{"formula": "Al2SnSi2", "sg": "I41/amd", "xc": "r2SCAN meta-GGA", "mean atomic volume [Å³ per atom]": 24.4}
{"formula": "MnFe₃In₄O₁₂", "sg": "P6̄m2", "xc": "r2SCAN+U", "enthalpy of formation [eV per atom]": -1.85}
{"formula": "Mn2RhPd2", "sg": "Cmmm", "xc": "r2SCAN meta-GGA", "enthalpy of formation [eV per atom]": -0.30}
{"formula": "Sr₃NiO₅", "sg": "I4/mmm", "xc": "r2SCAN+U", "enthalpy of formation [eV per atom]": -2.18}
{"formula": "Lu2BeO4", "sg": "I4/mmm", "xc": "r2SCAN meta-GGA", "volumetric mass density [g/cm^3]": 10.19, "energy relative to competing phases [meV per atom]": 209, "atomization energy per atom [eV per atom]": 6.80}
{"formula": "Pd₂Se", "sg": "Pnma", "xc": "r2SCAN meta-GGA", "mean atomic volume [Å³ per atom]": 16.6}
{"formula": "Bi₂IrO₅", "sg": "C2/c", "xc": "r2SCAN+rVV10", "volumetric mass density [g/cm^3]": 10.62, "energy relative to competing phases [meV per atom]": 34, "atomization energy per atom [eV per atom]": 4.55, "electronic density of states at the Fermi level N(EF) [per eV per atom]": 0.20}
{"formula": "LaGa₃O₃", "sg": "P1̄", "xc": "r2SCAN meta-GGA", "volumetric mass density [g/cm^3]": 6.76, "energy relative to competing phases [meV per atom]": 72, "atomization energy per atom [eV per atom]": 5.04, "electronic density of states at the Fermi level N(EF) [per eV per atom]": 0.10}
{"formula": "Gd₂VO₅", "sg": "C2/c", "xc": "r2SCAN+U", "net spin moment [μB/atom]": 0.00}
{"formula": "BaPdSc₂O₆", "sg": "Cmcm", "xc": "r2SCAN+rVV10", "net spin moment [μB/atom]": 0.00}
{"formula": "Cr₃Ni₃Pd", "sg": "Imm2", "xc": "r2SCAN meta-GGA", "maximum local magnetic moment [Bohr magnetons]": 2.93, "magnetization [T]": 0.00, "modulus of the electron spin polarization P(EF) [%]": 0.00}
{"formula": "Cu2TiO4", "sg": "P1", "xc": "r2SCAN meta-GGA", "maximum local magnetic moment [Bohr magnetons]": 0.60, "magnetization [T]": 0.00, "FM stabilisation energy against the most favourable competing order [meV per magnetic atom]": -76}
{"formula": "FeCN₄H₇S", "sg": "P1̄", "xc": "r2SCAN+rVV10", "shear modulus G [GPa]": 8, "Young's modulus of elasticity [GPa]": 21}
{"formula": "GeN", "sg": "R3̄", "xc": "r2SCAN meta-GGA", "calculated VBM–CBM gap [eV]": 1.82}
{"formula": "NaHgAs", "sg": "P4/nmm", "xc": "the relaxation of a second structure type (r2SCAN)", "ΔEg^DFT (initial phase → half-Heusler) [eV]": 0.00, "volume difference of the half-Heusler phase relative to the original structure [%]": -1.2}
{"formula": "ordered AgTe₀.₅S₁.₅", "sg": "Cc", "xc": "r2SCAN+rVV10", "mean atomic volume [Å³ per atom]": 22.6, "experimental value": "volume 22.90 Å³/atom (diffraction)"}